Calculated properties

[r2SCAN+U] V2O5 (Fdd2): formation enthalpy = -2.24 eV atom⁻¹ [lab value: V2O5 (Pmmn): formation enthalpy = -1550 kJ/mol (298 K, Kubaschewski thermochemical tables)]
[derived from HSE06, and from the study of self-trapping (r2SCAN+rVV10, with the carrier's self-interaction removed), with any spin-orbit correction] Rb10K9In(N3)20 (P1): calculated bandgap with any SOC correction, minus the depth of the hole polaron level = 1.96 eV